trigonal Sn₂GeTe₃ (P3̄m1, trigonal), +0.8% biaxial strain in the (10-10) plane / PBEsol / volume 29.3 Å³/atom
rhombohedral SiGe (R3m, rhombohedral), -0.5% biaxial strain in the (0001) plane / PET-MAD-S 1.6 (machine-learned potential) / volume 21.2 Å³/atom
orthorhombic Mo₂W₂TiHf (Imm2, orthorhombic) / PET-MAD-S 1.6 (machine-learned potential) / volume 17.5 Å³/atom
Cd5ZnS5Se (P3m1), at 0.5 GPa / PET-OMAD-S (machine-learned potential) / volume 24.2 Å³/atom
Ga3YN4 (P3m1) / PBE / volume 13.5 Å³/atom
Hf3Ti3NiAl2 (Amm2) / MACE-MPA-0 (machine-learned potential) / volume 17.9 Å³/atom
orthorhombic Ta₂O₅ (Cmmm, orthorhombic), +1% biaxial strain in the (100) plane / PET-MAD-S 1.6 (machine-learned potential) / volume 14.0 Å³/atom [experiment: unstrained Ta2O5 (Pmmm): volume 12.73 Å³/atom (diffraction)]
hexagonal NbZrN₂ (P6̄m2, hexagonal), -1% biaxial strain in the (0001) plane / MACE-MPA-0 (machine-learned potential) / volume 11.3 Å³/atom
orthorhombic B₃N₂P (Imm2, orthorhombic) / PBE / volume 7.8 Å³/atom
monoclinic Ge₃Si₃N₈ (Pm, monoclinic), +0.75% biaxial strain in the (001) plane / PBEsol / volume 11.5 Å³/atom
rhombohedral Al₂ScGaO₆ (R3, rhombohedral), +1.6% biaxial strain in the (11-20) plane / MACE-MPA-0 (machine-learned potential) / volume 10.0 Å³/atom
tetragonal AlLiTe₂ (I4̄2d, tetragonal) / CHGNet 0.3.0 (machine-learned potential) / volume 30.0 Å³/atom
2H-WSe₂ (P6₃/mmc, hexagonal), +2% biaxial strain in the (0001) plane / optB88-vdW / volume 21.8 Å³/atom [experiment: unstrained WSe2 (P63/mmc): volume 20.15 Å³/atom (diffraction)]
BaPt2S3 (P41212) / PET-OMAD-S (machine-learned potential) / volume 23.4 Å³/atom [experiment: volume 23.55 Å³/atom (diffraction)]
BaSrO2 (R-3m) / PBEsol / volume 18.9 Å³/atom
rhombohedral Ag₃BO₃ (R3̄c, rhombohedral), +0.75% biaxial strain in the (0001) plane / PBE / volume 14.3 Å³/atom [experiment: unstrained Ag3BO3 (R-3c): volume 13.59 Å³/atom (diffraction)]
NaCl-type InAs / revPBE+D3(BJ) / volume 22.6 Å³/atom [experiment: InAs (F-43m): volume 27.79 Å³/atom (diffraction)]
Fe2Co5 (I4/mmm), -1.5% biaxial strain in the (001) plane / LDA (remark: doubtful) / volume 9.6 Å³/atom
cubic AlSc₃B (Pm3̄m, cubic), at 6 GPa / r²SCAN / volume 18.9 Å³/atom
rhombohedral CoCdC₂S₆ (R3̄, rhombohedral) / PBE / volume 17.4 Å³/atom
TaW (Cmmm), -1.5% uniaxial strain along [001] / PBE / volume 17.0 Å³/atom
zeta-Zn₁₃Mn / SevenNet-l3i5 (machine-learned potential) / volume 15.0 Å³/atom
tetragonal ZnNiLa₂Sb₄ (P4̄m2, tetragonal), -2.4% biaxial strain in the (110) plane / SevenNet-0 (machine-learned potential) / volume 24.6 Å³/atom
orthorhombic W₂Ta (Fmmm, orthorhombic), -2% uniaxial strain along [100] / PBEsol / volume 16.1 Å³/atom